Computed values

Calculations on SrAg2Ga in R-3m (+0.8% uniaxial strain along [1-100]) with SevenNet-0 (machine-learned potential) yield a cell volume per atom of 25.1 A^3/atom.
Calculations on monoclinic BeBaSiO4 in No. 8 with DFT (LDA) yield a cell volume per atom of 13.1 A^3/atom.
With DFT (r2SCAN), we obtain for tetragonal GaNaTe2 in No. 122 a cell volume per atom of 33.9 A^3/atom.
Calculations on CsCl-type rhodium aluminide ((110) biaxial strain, ε = -1%) with CHGNet 0.3.0 (machine-learned potential) yield a cell volume per atom of 13.5 A^3/atom.
Calculations on orthorhombic Ga2Ru in No. 70 (pressure: 3 GPa) with hybrid DFT (HSE06) yield a cell volume per atom of 13.7 A^3/atom.
Calculations on orthorhombic vanadium monohydride (VH) in No. 66 with r2SCAN-L yield a cell volume per atom of 7.9 A^3/atom.
Calculations on rhombohedral Ti2GeN in No. 166 with hybrid DFT (HSE06) yield a cell volume per atom of 12.8 A^3/atom.
As measured, ZrGeO4 (I41/a) at ambient pressure has a volume of 10.41 Å³/atom (diffraction). With PET-OMAD-S (machine-learned potential), we obtain for scheelite-type zirconium germanate (pressure: 10 GPa) a cell volume per atom of 10.0 A^3/atom.
With MACE-MPA-0 (machine-learned potential), we obtain for cubic ScGd3O in No. 221 ((001) biaxial strain, ε = -1.2%) (remark: not the ground state) a cell volume per atom of 23.5 A^3/atom.
With DFT (r2SCAN), we obtain for tetragonal LiFe5 in No. 123 a cell volume per atom of 12.5 A^3/atom.
With hybrid DFT (HSE06), we obtain for rhombohedral SrBaTe2 in No. 166 (uniaxially strained by +1.5% along [11-20]) a cell volume per atom of 40.8 A^3/atom.
With DFT (r2SCAN), we obtain for tetragonal Al2Zn2Ba in No. 123 a cell volume per atom of 22.2 A^3/atom.
When GaN (P63mc) is measured, the volume is 11.52 Å³/atom (diffraction). With DFT (r2SCAN), we obtain for hexagonal gallium(III) nitride (GaN) in No. 194 a cell volume per atom of 9.6 A^3/atom.
With DFT (r2SCAN), we obtain for orthorhombic MoTiSi2 in No. 71 a cell volume per atom of 14.3 A^3/atom.
Calculations on orthorhombic Ni3Mo3Al5Ti in No. 35 with MACE-MPA-0 (machine-learned potential) yield a cell volume per atom of 13.8 A^3/atom.
Calculations on tetragonal CoV2 in No. 140 with rVV10 yield a cell volume per atom of 12.8 A^3/atom.
With DFT (r2SCAN), we obtain for Fe3Al2Sn in P-3m1 a cell volume per atom of 13.8 A^3/atom.
Calculations on tetragonal AlCuRu in No. 107 with DFT (LDA) yield a cell volume per atom of 12.6 A^3/atom.
Calculations on cubic ZnCuNiSc in No. 216 with DFT (LDA) yield a cell volume per atom of 13.2 A^3/atom.
Calculations on monoclinic GaIn3N2As2 in No. 8 ((010) biaxial strain, ε = -0.5%) with GAM yield a cell volume per atom of 21.3 A^3/atom.
Calculations on monoclinic NiCu2SiO4 in No. 10 (uniaxially strained by +1.6% along [001]) with hybrid DFT (HSE06) yield a cell volume per atom of 10.1 A^3/atom.
With DFT (PBEsol), we obtain for rhombohedral Al4InAsSb4 in No. 160 a cell volume per atom of 28.9 A^3/atom.
With DFT (PBEsol), we obtain for orthorhombic Fe2Mn4Si3Ge3 in No. 44 a cell volume per atom of 13.8 A^3/atom.
Calculations on Ge5SSe4 in C2/m with DFT (LDA) yield a cell volume per atom of 20.5 A^3/atom.
Calculations on tetragonal PdLaSi in No. 109 (uniaxially strained by +0.75% along [110]) with PET-OMat-S (machine-learned potential) yield a cell volume per atom of 22.6 A^3/atom.
With DFT (r2SCAN), we obtain for cubic manganese aluminum (MnAl) in No. 221 ((111) biaxial strain, ε = -1%) a cell volume per atom of 13.7 A^3/atom.
With MACE-MPA-0 (machine-learned potential), we obtain for Ga4B2As3Sb3 in P3m1 (+1.5% biaxial strain in the (0001) plane) a cell volume per atom of 23.6 A^3/atom.
Calculations on trigonal Sc2ZnGeO6 in No. 164 with r2SCAN+D3(BJ)-ATM yield a cell volume per atom of 11.8 A^3/atom.
As measured, PbCl2 (Pnma) at ambient pressure has a volume of 25.91 Å³/atom (diffraction). With DFT (LDA), we obtain for cotunnite (lead(II) chloride) in No. 62 (pressure: 4 GPa) a cell volume per atom of 22.3 A^3/atom.
Calculations on monoclinic SbAsTe3 in No. 12 with DFT (LDA) yield a cell volume per atom of 29.6 A^3/atom.
Experiment gives SiC (R3m) at ambient pressure a volume of 10.35 Å³/atom (diffraction). With DFT (LDA), we obtain for SiC in Cmmm (at 2 GPa) a cell volume per atom of 14.0 A^3/atom.
Calculations on tetragonal Zn2ZrGe in No. 123 with SCAN+rVV10 yield a cell volume per atom of 16.0 A^3/atom.